First-principles data

| Compound | Symmetry | Case | Theory | Remark | Result | experimental value |
|---|---|---|---|---|---|---|
| plumbous oxide | P4/nmm, tetragonal | Er at the Pb position, site fraction 1/16 | rVV10 | - | cell parameter a 4.095 Å; length of lattice vector c 4.895 Å; average distance from the dopant site to its 4 nearest neighbors 2.236 Å; lattice volume change on a per-atom basis -1.279 % | - |
| neptunium palladium silicide (NpPd$_2$Si$_2$) | I4/mmm, tetragonal | - | PBEsol | not the ground state | cell parameter a 4.014 Å; length of lattice vector c 10.25 Å; density ρ 10.18 g/cm³; average nearest-neighbour interatomic distance 2.516 Å; smallest interatomic separation 2.305 Å | - |
| In2GaP2Sb | I-4m2 | Cd substituting for In, 1 in 10 | r2SCAN | - | cell parameter a 4.163 Å; length of lattice vector c 18.33 Å; average distance from the dopant site to its 4 nearest neighbors 2.663 Å; lattice volume change on a per-atom basis -0.476 % | - |
| La-Rh-Ga compound LaRh$_3$Ga$_2$ | P6/mmm, hexagonal | Sr at the La position, site fraction 1/6 | r2SCAN | - | cell parameter a 5.651 Å; length of lattice vector c 3.800 Å; average distance from the dopant site to its 20 nearest neighbors 3.413 Å; lattice volume change on a per-atom basis 0.156 % | - |
| lanthanum titanium iridium silicide (La$_2$TiIr$_3$Si$_4$) | C222, orthorhombic | In at the Si position (site 2 of 3), site fraction 1/12 | r2SCAN | - | cell parameter a 5.979 Å; b lattice parameter 5.952 Å; length of lattice vector c 10.40 Å; average distance from the dopant site to its 4 nearest neighbors 2.641 Å; lattice volume change on a per-atom basis 1.768 % | - |
| Cr-Cu compound CrCu$_7$ | Fm$\bar{3}$m, cubic | vanadium at the Cr position, site fraction 1/4 | PBEsol | - | cell parameter a 7.216 Å; average distance from the dopant site to its 12 nearest neighbors 2.550 Å; lattice volume change on a per-atom basis 0.148 % | - |
| cadmium indium oxide | I4$_1$/amd, tetragonal | Ag at the Cd position, site fraction 1/4 | r2SCAN | - | cell parameter a 6.513 Å; length of lattice vector c 9.199 Å; average distance from the dopant site to its 4 nearest neighbors 2.223 Å; lattice volume change on a per-atom basis 0.197 % | - |
| rock-salt ScSe | Fm-3m | Zn substituting for Sc, 1 in 16 | r2SCAN | - | cell parameter a 5.474 Å; average distance from the dopant site to its 6 nearest neighbors 2.696 Å; lattice volume change on a per-atom basis 0.235 % | - |
| MgScNi | P4/mmm | - | r2SCAN | - | cell parameter a 3.190 Å; length of lattice vector c 10.40 Å; density ρ 4.014 g/cm³; average nearest-neighbour interatomic distance 2.755 Å; smallest interatomic separation 2.650 Å | - |
| Fe-Co-Sn compound Fe$_2$CoSn$_3$ | Cmmm, orthorhombic | Ga at the Co position, site fraction 1/6 | r2SCAN | - | cell parameter a 5.318 Å; b lattice parameter 9.195 Å; length of lattice vector c 4.533 Å; average distance from the dopant site to its 10 nearest neighbors 2.740 Å; lattice volume change on a per-atom basis 1.212 % | - |
| tantalum ruthenium silicide (Ta$_2$RuSi$_2$) | C2/m, monoclinic | Ge at the Si position, site fraction 1/12 | r2SCAN | - | cell parameter a 8.581 Å; b lattice parameter 8.598 Å; length of lattice vector c 4.071 Å; average distance from the dopant site to its 9 nearest neighbors 2.619 Å; lattice volume change on a per-atom basis 0.524 % | - |
| FeNi4Zn3 | P4/mmm | Pt substituting for Ni (next to 4 Ni and 8 Zn), 6.25% Pt | PBEsol | - | cell parameter a 2.615 Å; length of lattice vector c 13.44 Å; average distance from the dopant site to its 12 nearest neighbors 2.584 Å; lattice volume change on a per-atom basis 1.683 % | - |
| magnesium fluorotitanate | R$\bar{3}$, rhombohedral | - | r2SCAN | doubtful: the cell may not be fully relaxed | cell parameter a 5.423 Å; length of lattice vector c 13.31 Å | - |
| ordered HgS$_{0.25}$Se$_{0.25}$Te$_{0.5}$ | I$\bar{4}$2m, tetragonal | - | r2SCAN | - | cell parameter a 6.329 Å; length of lattice vector c 12.58 Å | - |
| Pb$_7$F$_{12}$Br$_2$ | P$\bar{6}$, hexagonal | - | r2SCAN | - | cell parameter a 10.35 Å; length of lattice vector c 4.010 Å | a = 10.356, c = 4.022 Å (293 K, diffraction) |
| tantalum silicide (TaSi) | Pnma, orthorhombic | - | r2SCAN | - | cell parameter a 6.410 Å; b lattice parameter 3.821 Å; length of lattice vector c 4.951 Å; density ρ 11.45 g/cm³; average nearest-neighbour interatomic distance 2.493 Å; average nearest-neighbor distance around Ta (CN = 7) 2.637 Å | - |
| CoNiCu2 | P3m1 | - | r2SCAN | - | cell parameter a 2.486 Å; length of lattice vector c 16.43 Å | - |
| scandium indium carbide (Sc$_3$InC) | R$\bar{3}$m, rhombohedral | P at the C position, site fraction 1/7 | r2SCAN | - | cell parameter a 6.493 Å; length of lattice vector c 7.952 Å; average distance from the dopant site to its 6 nearest neighbors 2.463 Å; lattice volume change on a per-atom basis 3.236 % | - |
| Ca-Ga compound Ca$_5$Ga$_3$ | Fmmm, orthorhombic | Ba at the Ca position (4-fold site), site fraction 1/20 | r2SCAN | - | cell parameter a 11.22 Å; b lattice parameter 11.22 Å; length of lattice vector c 15.00 Å; average distance from the dopant site to its 4 nearest neighbors 3.315 Å; lattice volume change on a per-atom basis 1.355 % | - |
| ZnMn2SnO6 | R3 | P substituting for O (3-fold site), 1 in 24 | r2SCAN | - | cell parameter a 5.240 Å; length of lattice vector c 14.20 Å; average distance from the dopant site to its 3 nearest neighbors 2.280 Å; lattice volume change on a per-atom basis 3.551 % | - |
| Y6BiO12 | R-3 | S substituting for O (3-fold site), 4.17% S | r2SCAN | - | cell parameter a 9.974 Å; length of lattice vector c 9.567 Å; average distance from the dopant site to its 3 nearest neighbors 2.315 Å; lattice volume change on a per-atom basis 3.327 % | - |
| Zr-Mo-Rh compound Zr$_2$MoRh | Fm$\bar{3}$m, cubic | - | r2SCAN | - | cell parameter a 6.589 Å; density ρ 8.853 g/cm³; average nearest-neighbour interatomic distance 2.853 Å; smallest interatomic separation 2.853 Å | - |
| rubidium silver sulfide (RbAg$_3$S$_2$) | C2/m, monoclinic | - | PBEsol | - | cell parameter a 15.76 Å; b lattice parameter 4.229 Å; length of lattice vector c 8.738 Å | a = 16.13, b = 4.306, c = 8.77 Å (Guinier powder X-ray diffraction, on the paper's own axes) |
| YCoGe | P4/nmm | - | PBEsol | - | cell parameter a 3.987 Å; length of lattice vector c 6.599 Å | - |